Computed values

When Pb_Mg in trirutile magnesium tantalate (substituted fraction x = 1/4) is calculated with HSE, the theoretical largest Eg near the Fermi energy is 2.273 eV and the theoretical occupied-unoccupied gap is 2.273 eV. Experimentally, MgTa2O6 (P42/mnm) has an optical gap of 4.28 eV (at an unstated temperature, from the absorption edge in transmission, on a single crystal).
We ran HSE on Va_O^× (site 1 of 5) in silica [Cmc2_1] (24-site supercell) and found that its theoretical largest Eg near the Fermi energy is 6.782 eV and its theoretical occupied-unoccupied gap is 6.782 eV. As measured, undoped SiO2 (phase not stated) has a band gap of 9.0 eV (indirect).
When Bi2 O7 Si2 [C2/m] is calculated with WC, the theoretical largest Eg near the Fermi energy is 2.305 eV and the theoretical occupied-unoccupied gap is 2.305 eV.
We ran r²SCAN+D3(BJ) on ordered Mg0.5Cd0.25Hg0.25Te [I-4] and found that its theoretical largest Eg near the Fermi energy is 1.572 eV and its theoretical occupied-unoccupied gap is 1.572 eV.
We ran DD-r²SCANH on Se substituting for Po in Pb2Bi2S3Po2 [P-3m1] (1 in 8) and found that its theoretical largest Eg near the Fermi energy is 0.647 eV and its theoretical occupied-unoccupied gap is 0.647 eV.
When In_Sn (site 3 of 3) in Ba1 S4 Sn3 [Pm] (substituted fraction x = 1/12) is calculated with GGA-PBEsol, the theoretical largest Eg near the Fermi energy is 0.332 eV and the theoretical occupied-unoccupied gap is 0.000 eV.
We ran r²SCAN on MgGaAlO4 [C2/m] and found that its theoretical largest Eg near the Fermi energy is 4.591 eV and its theoretical occupied-unoccupied gap is 4.591 eV.
We ran RS-DDH on Al1 Ga2 N3 [Cc] and found that its theoretical largest Eg near the Fermi energy is 4.325 eV and its theoretical occupied-unoccupied gap is 4.325 eV. Experiment gives Al1 Ga2 N3 (alloy, P63mc) a band gap of 4.09 eV (film, photoluminescence peak).